C12H8CuIN2 (P-1): calculated and measured properties

Volume
- calculated, r2SCAN+rVV10: 11.29 Å³/atom
- lab: 11.80 Å³/atom (293 K, diffraction)